DFT results

Within DFT (LDA), NiO (No. 166) is found to have a largest local spin magnetic moment μ_spin of 1.199 μB. In the lab, it shows an ordered moment of 2 μB (rhombohedral, for Ni, neutron diffraction). VWO5 (No. 38) was studied in HISS, where its largest local spin magnetic moment μ_spin equals 0.879 μB. BaRhAsO6 (No. 149) was studied in LDA+SOC, where its largest local spin magnetic moment μ_spin equals 0.005 μB. MnCr2Se4 (No. 2) ((001)-plane biaxial strain: -3%, cell clamped out of plane) was studied in DFT-HSE06, where its largest local spin magnetic moment μ_spin equals 4.292 μB. Within LDA (VWN), MnZnSe2 (No. 115) (remark: not the ground state) is found to have a largest local spin magnetic moment μ_spin of 4.060 μB. NiRe2O8 (P-3m1) (+3% biaxial strain in the (0001) plane, other dimensions held) was studied in rVV10, where its largest local spin magnetic moment μ_spin equals 1.646 μB, its E_strain equals 10.68 meV/atom and its mean in-plane stress (negative in compression) equals 3.407 GPa. CdCuO2 (I-42d) was studied in DFT-HSE06, where its largest local spin magnetic moment μ_spin equals 0.628 μB. Li3CeBi2 (No. 164) ((10-10) biaxial strain, ε = +0.75%) was studied in DFT-PBEsol, where its largest local spin magnetic moment μ_spin equals 0.956 μB, its E_strain equals 0.661 meV/atom and its mean in-plane stress (negative in compression) equals 0.603 GPa. Within MS1, VOCl (No. 59) is found to have a largest local spin magnetic moment μ_spin of 1.875 μB. Measurements on it find an ordered moment of 1.3 μB (for V, roughly, at 2 K, by neutron diffraction, on a powder). GdRbO2 (No. 166) was studied in DFT-r2SCAN, where its largest local spin magnetic moment μ_spin equals 6.925 μB. Within optB86b-vdW, NbMoSeTe3 (No. 156) ((0001) biaxial strain, ε = -3%) (remark: doubtful: a missing or small moment may come from starting with too little spin, or none) is found to have a largest local spin magnetic moment μ_spin of 0.005 μB. MnTiF6 (Fm-3m) (-1% uniaxial strain along [111]) was studied in MS-B86bl, where its largest local spin magnetic moment μ_spin equals 4.625 μB, its E_strain equals 0.319 meV/atom and its uniaxial stress (tension positive) equals -0.443 GPa. Within r²SCAN+rVV10, stannite Ag2CoSnS4 ((100) biaxial strain, ε = -0.8%) is found to have a largest local spin magnetic moment μ_spin of 2.429 μB. GdTaO4 (P2/c) (+1% biaxial strain in the (001) plane) was studied in DFT-PBEsol, where its largest local spin magnetic moment μ_spin equals 6.870 μB, its E_strain equals 2.026 meV/atom and its mean in-plane stress (negative in compression) equals 2.559 GPa. Rb2MnF4 (No. 139) was studied in DFT-r2SCAN (remark: doubtful: two programs disagree under PBEsol), where its largest local spin magnetic moment μ_spin equals 4.393 μB. Ca4ZnCuO6 (No. 12) was studied in DFT-r2SCAN, where its largest local spin magnetic moment μ_spin equals 0.582 μB.